mercurous iodide (HgI) (I4/mmm, #139); PET-OMAD-S+D3(BJ) (machine-learned potential) (remark: without LO-TO splitting); highest Γ-point phonon frequency 205 1/cm [observed: highest zone-centre phonon = 194 cm⁻¹ (Raman and infrared spectroscopy)]